DFT results

PET-OMat-S (machine-learned potential) predicts that orthorhombic Mn4Pt2CuAg (#21) (+2% equibiaxial strain in (001)) has a volume of 15.3 Å³ per atom.
optB88-vdW predicts that tetragonal Au5Cu3 (#123) has a volume of 15.9 Å³ per atom.
DFT-r2SCAN predicts that orthorhombic TaMo3 (#71) has a volume of 16.2 Å³ per atom.
DFT-HSE06 gives Yb2O2S (P-3m1) (at 3 GPa) a volume of 14.9 Å³ per atom.
DFT-PBEsol predicts that monoclinic Mn6Fe3Co2Ni (#8) (+0.5% equibiaxial strain in (001)) has a volume of 10.1 Å³ per atom.
DFT-r2SCAN predicts that cubic Ir7Ge (#225) has a volume of 14.2 Å³ per atom.
PET-OMAD-S (machine-learned potential) gives orthorhombic ordered Cd0.2Hg0.6Mg0.2Se (#44) (at 1.5 GPa) a volume of 27.3 Å³ per atom.
DFT-r2SCAN predicts that triclinic CdGe2O5 (#2) has a volume of 11.3 Å³ per atom.
DFT-PBEsol gives orthorhombic Sr2SiS4 (#40) a volume of 24.5 Å³ per atom.
DFT-PBEsol predicts that rhombohedral Ru2Ge3 (#167) (+0.5% equibiaxial strain in (10-10)) has a volume of 16.8 Å³ per atom. Measurements on unstrained Ru2Ge3 (Pbcn) find a volume of 14.68 Å³/atom (diffraction).
r²SCAN+rVV10 gives monoclinic HgPbZn2S3Se (#8) a volume of 25.4 Å³ per atom.
MACE-MPA-0 (machine-learned potential) gives trigonal ordered AgIn0.5Ga0.5O2 (#149) a volume of 13.9 Å³ per atom.
DFT-PBEsol predicts that γ-trititanium pentaoxide has a volume of 10.5 Å³ per atom. Experimentally, Ti3O5 (C2/c) has a volume of 10.68 Å³/atom (300 K, diffraction).
DFT-r2SCAN gives Cd3Pb2Se5 (Imm2) a volume of 32.4 Å³ per atom.
DFT-PBEsol predicts that tetragonal ordered HfCuGe0.5Si0.5Sb (#115) has a volume of 17.7 Å³ per atom.
optPBE-vdW predicts that tetragonal Fe3Zn (#139) has a volume of 12.2 Å³ per atom.